Simulation summary

Sn2GeC5 [Imm2] was studied in r²SCAN+SOC, where its average volume per atom equals 14 Å^3/atom. Within GGA-PBEsol, Mg2NiSe4 [No. 74] (remark: doubtful: it relaxed to a cell whose proportions differ from the given one's by over 8%) is found to have an average DOS within approximately ±0.4 eV of the Fermi level of 0.493 states/eV per atom. Ti2Ta2Cr2C3 [C2/m] (on the lattice of Ti2Ta2Nb2C3) was studied in optB88-vdW, where its calculated bandgap energy equals 0.0 eV. GeH3BCl5AsSi [P21/m] (at 1 GPa) was studied in LDA, where its reciprocal of the direction-averaged inverse hole effective mass equals 1.215 mₑ. Au5Li [No. 189] was studied in GGA-PBEsol, where its elastic constant C33 equals 192.3 GPa, its elastic constant C44 equals 23.66 GPa, its VRH Poisson's ratio equals 0.405, its longitudinal sound velocity vl (polycrystalline) equals 3.252 km s⁻¹, its isotropic aggregate VS equals 1.302 km s⁻¹ and its elastic-constant Debye temperature TD equals 172.7 K. Within AM05, Pb2SnS3 [No. 59] (remark: doubtful) is found to have an average volume per atom of 26 Å^3/atom. LaNiAl [No. 189] (ε_biax = +2.4% in the (0001) plane) was studied in GGA-PBEsol, where its average DOS within approximately ±0.2 eV of the Fermi level equals 0.783 states/eV per atom, its strain energy equals 4.989 meV per atom and its average in-plane stress (tensile positive) equals 1.357 GPa. Cd3HgS2Te2 [No. 160] was studied in GGA-PBEsol, where its G_Hill equals 14.45 GPa, its isotropic Young's modulus in the Voigt–Reuss–Hill (VRH) scheme equals 39.42 GPa, its elastic constant C11 equals 71.97 GPa, its elastic constant C12 equals 37.48 GPa, its elastic constant C13 equals 34.15 GPa and its elastic constant C33 equals 79.56 GPa. Mg3Zn3S5Se [No. 1] (+2.4% uniaxial deformation along [100]) was studied in PET-OMAD-S (machine-learned potential), where its average volume per atom equals 22 Å^3/atom. Within GGA-PBEsol, CrN [P63/mmc] (-2% uniaxial strain along [1-100]) is found to have an average volume per atom of 8 Å^3/atom. Experiment gives unstrained CrN (Fm-3m) a volume of 8.92 Å³/atom (diffraction). TlNiInF6 [No. 149] was studied in PBEsol+SOC, where its magnetic moment equals 0.2 μ_B/atom. Within r²SCAN, Hf4MoWPb2 [No. 123] (+3% equibiaxial strain in (100), other strain components zero) is found to have an average DOS within approximately ±0.2 eV of the Fermi level of 0.486 states/eV per atom and an average in-plane stress (tensile positive) of 7.061 GPa.